compound, symmetry, case, functional, remark, result, measured
Pd2US4, I41/a, "(101) surface, ending in S over 3 Pd, from the bulk band edges", r²SCAN, -, IP 5.5 eV, -
CdZnTe2, "Cm, monoclinic", "point defect V_Cd, at (0.24, 0, 0.91), Wyckoff 2a", r²SCAN+rVV10 with HSE06 band edges, further charges may be stable, unpaired electron count at charge 0 0.00; unpaired electron count at charge -1 1; unpaired electron count at charge -2 0.00, -
B-Nb2O5, C2/c, interstitial O, r²SCAN with HSE06 band edges, further charges may be stable, zero-phonon energy for electron capture at a centre of charge +1 2.22 eV; E_rel (e⁻ capture at q = +1) 1.16 eV; photoluminescence peak energy for radiative recombination of a conduction-band electron with the defect in charge state +1 1.06 eV; luminescence band width at 300 K for capture of an electron by the defect with charge +1 0.67 eV, -
Ca6SnO8, "Fm-3m, cubic", "point defect Sn_Ca, growth conditions giving the lowest defect formation energy", r²SCAN with HSE06 band edges, further charges may be stable, "E_f(q = +2, EF = E_VBM) -4.74 eV; E_f(q = +1, EF = E_VBM) -1.26 eV; E_f(q = 0, EF = E_VBM) 1.77 eV", -
Y5Mg24, I-43m, "(211) surface, ending in Y over 2 Mg", r²SCAN, -, E_vac − EF 3.2 eV, -
In3AlP4, P-43m, C on P's site, r²SCAN with HSE06 band edges, -, E(0/-) - E_VBM 0.08 eV; E_CBM - E(0/-) 1.92 eV, -
CuTiPSe5, P-1, "Br on Se's site, site 2i at 0.06 0.23 0.53", r²SCAN+rVV10 with HSE06 band edges, -, unpaired electron count at charge +1 0.00; unpaired electron count at charge 0 1, -
Li2Ca3N6, "Pmma, orthorhombic", "(140) face, 0.5 Ca (out of CaN) termination above 0.5 N (out of 2 N), 0.5 N (out of CaN), a half layer of Li, a half layer of Li, CaN0.5 (out of CaN), a half layer of N, 1.5 N (out of 2 N), Ca0.5N (out of CaN) and Li", r²SCAN, -, E_vac − EF 2.1 eV, -
Ag2CdSiTe2Se2, "Fmm2, orthorhombic", "(101) face, Se termination above CdSi, from the bulk band edges", HSE, -, IP 6.3 eV, -
Sn0.619Ge0.381O2, "P42/mnm, tetragonal", random solid solution, HSE, -, computed bandgap energy 2.9 eV, -
Nb3Si1.5B0.5, "P4/mbm, tetragonal", random solid solution, r²SCAN, -, average Nb–Si bond length 2.64 Å; average Nb–B bond length 2.56 Å; average first-neighbour Si–Si interatomic distance 2.37 Å; average Si–B bond length 2.20 Å; average first-neighbour B–B interatomic distance 2.08 Å, -
hexagonal beta-copper(I) thiocyanate, -, "(11-20) face, CuSCN termination above CuSCN, from the bulk band edges", HSE, -, IP 5.5 eV, "CuSCN (beta-CuSCN, P63mc): ionisation energy 5.72 eV (film, synchrotron photoelectron spectroscopy)"